DFT results

ZrCuGaAl [Pmmm] by DFT-HSE06 -> theoretical bandgap 0.00 eV
Cd3Mn2SeTe4 [I-4m2], on the lattice of Cd3Zn2SeTe4 by CAM-B3LYP -> theoretical bandgap 4.07 eV
CdGaAsS [R3m], -2% biaxial strain in the (0001) plane by GW (G₀W₀@HSE06) -> theoretical bandgap 1.78 eV
Pd5Hg [Cmmm, #65] by DFT-HSE06 -> theoretical bandgap 0.00 eV
NaLiTeO4 [I-4, #82], +1.6% [110] uniaxial strain by GW (G₀W₀@HSE06) -> theoretical bandgap 6.87 eV
Ga6N2P3As [P3m1], +1% biaxial strain in the (0001) plane by DFT-HSE06 -> theoretical bandgap 0.00 eV
PbCl2-type CdF2 by TM -> theoretical bandgap 3.04 eV [observed: CdF2 (cubic fluorite, Fm-3m): band gap 8.0 eV]
K2YBiS4 [P2/m, #10] by DFT-HSE06 -> theoretical bandgap 2.85 eV
BaCaPtO3 [C2/m, #12], in the BaSrPtO3 lattice by DD-PBE0+SOC -> theoretical bandgap 2.22 eV
CsRb3Na4Se2Te2 [I4mm] by LMBJ -> theoretical bandgap 3.84 eV
3R-TaSe2, shear strain of +1.5% between the [1-100] and [11-20] directions by HSEsol -> theoretical bandgap 0.00 eV [observed: unstrained TaSe2 (R3m): band gap 0 eV (a metal, no gap)]
Ag2HgGeTe2Se2 [C2, #5] by DFT-HSE06 -> theoretical bandgap 0.45 eV
PdSe [P42/mmc, #131] by vdW-DF3-opt1 -> theoretical bandgap 0.00 eV [observed: PdSe (P42/m): band gap 0.2 eV (thermal gap)]
InGaAl2N4 [C2/m, #12], at p = 5 GPa by GW (G₀W₀@HSE06) -> theoretical bandgap 3.85 eV
Li3MoO3F3 [R3, #146], at p = 3 GPa by TASK -> theoretical bandgap 5.01 eV
Cd2ZnTe3 [P3m1, #156], +0.5% isotropic strain within the (0001) plane by DFT-HSE06 -> theoretical bandgap 1.54 eV
Sc3S2 [R-3m, #166], shear strain of +4.5% between the [11-20] and [0001] directions by HSE12 -> theoretical bandgap 0.00 eV
BiMoN3 [Cmcm, #63] by M06-SX -> theoretical bandgap 1.25 eV
NaTaOCl4 [C2, #5] by MS-PBEl -> theoretical bandgap 3.01 eV
Ta4SiC2As [P-6m2, #187] by HISS+SOC -> theoretical bandgap 0.00 eV
In2Al4P3Sb3 [P3m1, #156], -2% isotropic strain within the (11-20) plane by DFT (LDA) -> theoretical bandgap 0.00 eV
Mn2FeAl3 [P4/mmm, #123], shear strain of +4.5% between the [001] and [110] directions by optB86b-vdW -> theoretical bandgap 0.00 eV
Al6PAs4Sb [P3m1, #156] by DFT-r2SCAN -> theoretical bandgap 0.91 eV
LuAl [Pm-3m, #221] by r2SCAN-L -> theoretical bandgap 0.00 eV